Calculated properties

Crystal	Space group	System	Theory	Remark	Result	experiment
Ag2CdSiTe4	I-42m	-	PBEsol+D3(BJ)	-	electron effective mass 0.05 m0	-
SrCaIr2Si2	P4mm	-	rev-vdW-DF2	-	DOS within ~0.2 eV of EF 0.564 states/eV per atom	-
hexagonal PdNiP	#189	-	DFT (r2SCAN)	-	DOS within ~0.4 eV of EF 0.511 states/eV per atom	-
monoclinic CdZn₃S₂Se₂	#6	-	hybrid DFT (HSE06)	without LO-TO splitting	maximum zone-center phonon frequency (no LO-TO splitting) 315 cm⁻¹	-
tetragonal NaSr₂NSe	#123	-	DFT (r2SCAN)	-	hole effective mass (harmonic mean over directions) 0.350 m0; median optical transition energy 4.651 eV	-
tetragonal ZrTiSb	#129	-	hybrid DFT (HSE06)	-	mean atomic volume 20 Å^3/atom	-
α-HgS	-	+1.5% shear strain between [0001] and [1-100]	DFT (LDA)	without LO-TO splitting	maximum zone-center phonon frequency (no LO-TO splitting) 308 cm⁻¹	unstrained HgS (P3121): highest zone-centre phonon = 342 cm⁻¹ (Raman and infrared spectroscopy)
monoclinic AlS	#12	-	r2SCAN+D3(BJ)	-	ω_max(Γ) of the simulation cell 505.5 cm⁻¹	-
trigonal Sc₃MnPb₂	#164	-	DFT (PBEsol)	-	polycrystalline Poisson's ratio ν (Hill average) 0.402; longitudinal wave speed cL in a polycrystal 3.424 km/s; transverse sound velocity vt of the polycrystalline aggregate 1.389 km/s; elastic-constant Debye temperature TD 169.0 K	-
rhombohedral CsK₂Au₃Bi₂	#166	-	rev-vdW-DF2	-	heat of formation -0.4 eV atom⁻¹	-
rhombohedral Y₂IrNi₃	#166	on the lattice of Sc2IrNi3	rSCAN	-	DOS within ~0.2 eV of EF 0.804 states/eV per atom	-
orthorhombic Al₃As₂Sb	#44	-	hybrid DFT (HSE06)	-	calculated min. direct gap 1.732 eV	-
BaMn2Bi2	I4/mmm	at 2 GPa	BEEF-vdW	-	mean atomic volume 29 Å^3/atom	-
orthorhombic Mg₂SiO₄	#36	at 15 GPa	DFT (r2SCAN)	without LO-TO splitting	maximum zone-center phonon frequency (no LO-TO splitting) 958 cm⁻¹	Mg2SiO4 (spinel, Fd-3m) at ambient pressure: highest zone-centre phonon = 837 cm⁻¹ (powder, micro-Raman)
tetragonal AgIn₃As₂S₂	#115	-	MACE-MPA-0 (machine-learned potential)	-	heat of formation -0.3 eV atom⁻¹	-
SnSi5As8	Pm	-	DFT (r2SCAN)	-	mass per unit volume 4.239 g cm⁻³; average nearest-neighbour interatomic distance 2.373 angstrom; a 10.04 angstrom; lattice constant b 3.757 angstrom; c 10.15 angstrom; β (conventional cell) 118.7 degrees	-
GaPTe2Se2	P1	-	LDA+SOC	-	calculated bandgap energy 0.6 eV	-
VNb3C2N2	P3m1	-	DFT (PBEsol)	-	elastic stiffness coefficient c33 792.8 GPa; elastic stiffness coefficient c44 128.7 GPa; polycrystalline Poisson's ratio ν (Hill average) 0.266; longitudinal wave speed cL in a polycrystal 8.399 km/s; transverse sound velocity vt of the polycrystalline aggregate 4.742 km/s; elastic-constant Debye temperature TD 718.7 K	-
Ta5Mo2	I4/mmm	-	DFT (r2SCAN)	-	DOS within ~0.2 eV of EF 0.978 states/eV per atom	-
K3AlP2	Ibam	+2.4% biaxial strain in the (001) plane	DFT (r2SCAN)	-	a 7.862 angstrom; lattice constant b 14.45 angstrom; c 6.339 angstrom; mass per unit volume 1.903 g cm⁻³; average nearest-neighbour interatomic distance 2.816 angstrom; minimum distance from K to its nearest neighbors 3.170 angstrom	-
orthorhombic ordered Cd₀.₂₅Zn₀.₇₅S	#38	-0.8% biaxial strain in the (001) plane	DFT (LDA)	-	strain-induced change in total energy 0.775 meV per atom; average in-plane stress (tensile positive) -0.683 GPa	-
Cs2SrI3Cl	Immm	-	DFT (PBEsol)	-	electron effective mass 0.34 m0	-
CuMn2SnO6	R3	-	PET-OMat-S (machine-learned potential)	-	mean atomic volume 11 Å^3/atom	-
Fe2Rh	Fd-3m	-	PBEsol+SOC	-	DOS within ~0.2 eV of EF 1.426 states/eV per atom; largest local spin magnetic moment μ_spin 1.882 Bohr magnetons; largest single-atom μ_orb (magnitude) 0.035 Bohr magnetons	-
La2MgZnN	P4/mmm	-	PET-OMat-S (machine-learned potential)	-	mean atomic volume 23 Å^3/atom	-
tetragonal NaZnAsO₄	#82	-2% uniaxial strain along [100]	HSEsol	-	calculated bandgap energy 4.9 eV	-
Al5N2Sb3	Imm2	-	DFT (r2SCAN)	-	mean atomic volume 20 Å^3/atom	-
tetragonal PdNiSn₄	#123	at 2 GPa	hybrid DFT (HSE06)	-	softest optical mode frequency at q = 0 (negative if unstable) 76.78 cm⁻¹	-
monoclinic HgSbP	#8	-	rVV10	doubtful: it relaxed to a cell whose proportions differ from the given one's by over 8%	heat of formation 0.1 eV atom⁻¹	-
hexagonal La₂Ag₆AlGa₃	#187	-	PET-OMat-S (machine-learned potential)	-	mean atomic volume 21 Å^3/atom	-
monoclinic HfZrTiN₃	#5	-	hybrid DFT (HSE06)	-	calculated bandgap energy 0.0 eV	-
hexagonal NbAgRu	#194	on the lattice of NbCuAg	DFT (r2SCAN)	-	DOS within ~0.2 eV of EF 1.054 states/eV per atom	-